According to PBE, Ge incorporated on the Si sublattice (Ge_Si) (site 6 of 7) in SnSi5 (Fmm2) (site fraction 1/30) has a substitution energy E_sub of 0.0 eV.

According to HSE06, a neutral Ti-on-Zr antisite in ZrTiO4 (I-4m2) (30-atom cell) has a theoretical maximum bandgap in the neighbourhood of the Fermi energy of 3.775 eV and a theoretical E_LUMO − E_HOMO of 3.775 eV. When undoped ZrTiO4 (alloy, Pbcn) is measured, the band gap is 3.65 eV (diffuse reflectance at room temperature).

According to PBEsol, TiTaC (Imma) has an a of 6.164 Å, a lattice constant b of 6.197 Å, a unit-cell parameter c of 8.283 Å, a mass density of 10.11 g/cm^3, an average nearest-neighbor distance ⟨dNN⟩ of 2.110 Å and a min. internuclear distance of 2.107 Å.

According to PBEsol, Ti4CN (Cmmm) (remark: doubtful: it includes the strain energy of another functional's geometry) has an E_f of -1.2 eV atom⁻¹.

At the LDA level, In incorporated on the Si sublattice (In_Si) in TaSiC2 (P6_3mc) (site fraction 1/8) shows a DOS near EF (about ±0.4 eV) of 0.322 states/eV per atom.

According to MACE-MPA-0 (machine-learned potential), a neutral Si interstitial (Si_i) in Sn3Ge3Si2 (P3m1) (supercell size: 32 atoms, reference: pure elements) has a defect formation energy of 1.8 eV.

According to AM05, cubic sodium thioantimonate (remark: doubtful: it includes the strain energy of another functional's geometry) has an E_f of -0.7 eV atom⁻¹.

According to PBEsol, RuCoIr2Si8 (Cmmm) has a mass density of 7.363 g/cm^3, an average nearest-neighbor distance ⟨dNN⟩ of 2.354 Å, an a of 7.888 Å, a lattice constant b of 11.36 Å, a unit-cell parameter c of 3.873 Å and an average distance between Co and its 8 nearest neighbours of 2.321 Å.

At the CHGNet 0.3.0 (machine-learned potential) level, the (10-10) facet of ZrN (zirconium nitride) (P6_3/mmc) (d_slab = 8.2 Å) shows a surface energy of 1.0 J/m2.

At the PBE level, Sb substituting for As (next to 4 In) in In3Ga3P4As2 (P3m1) (1 in 6) shows an a of 4.111 Å, a unit-cell parameter c of 20.44 Å, an average distance from the dopant site to its 4 nearest neighbors of 2.765 Å and a relative change in volume per atom of 1.377 %.

At the RPBE level, Sb incorporated on the Zn sublattice (Sb_Zn) (site 1 of 3) in Mg3Zn3S5Se (P3m1) (site fraction 1/12) shows a maximum atom-resolved spin moment of 0.550 μ_B.

At the PBE+D3(BJ) level, the (11-20) facet of SrCaSTe (R3m) (d_slab = 8.8 Å) shows a theoretical VBM–CBM gap of 2.0 eV.

According to PBEsol, Ta2MoCN2 (Amm2) has an incompressibility of 325 GPa.

According to PBE0@PBE, the (100) facet of Zn5S4Se (Imm2) (d_slab = 5.7 Å) has an E_vac − E_CBM of 3.0 eV.

According to PBE, the (010) surface of W3MoSi8 (Immm) (7.9 Å film) has a work function of 4.5 eV.

According to r2SCAN, HfO2 (hafnia) (P4_2/nmc) (remark: doubtful: the result may have an error that comes from the set-up or the analysis) has an electron effective mass m* of 0.86 mₑ.

According to EAM (force field), Co2AlPb2 (P-3m1) has an atomic volume of 22 Å3/atom.

At the PBEsol level, the (100) surface of HfZrO4 (Cmmm) (13.7 Å film) shows an ionization potential of 7.4 eV.

At the PBEsol level, Mg4ZnCdO6 (Pm) shows a transverse wave speed cT in a polycrystalline solid of 4.172 km s⁻¹ and a Debye temperature derived from elastic moduli of 639.8 K.

At the PBEsol level, the (010) facet of CoNiB2 (Amm2) (d_slab = 8.6 Å) shows an average nearest-neighbor distance ⟨dNN⟩ of 1.915 Å, a distance between the top and bottom atomic planes of the slab of 7.092 Å and a min. internuclear distance of 1.747 Å.

At the PBEsol level, ScHF2 (P4/mmm) shows an a of 3.998 Å and a unit-cell parameter c of 3.862 Å.

According to PBEsol, C incorporated on the N sublattice (C_N) (site 6 of 6) in In2Ga3AlN6 (P3m1) (site fraction 1/24) (remark: doubtful) has a total magnetic moment per cell of 0.248 μ_B and a maximum atom-resolved spin moment of 0.069 μ_B.

At the HSE06 level, Al5InGa2P2As6 (Pm) shows a theoretical VBM–CBM gap of 2.0 eV.

According to r2SCAN, a neutral C antisite on the Si site (C_Si) (site 2 of 3) in V2Si3C5 (P3m1) (40-site supercell) has a DOS near EF (about ±0.4 eV) of 0.331 states/eV per atom, a spin polarization near the Fermi level of 18.81 %, a total magnetic moment per cell of 1.937 μ_B and a maximum atom-resolved spin moment of 0.317 μ_B.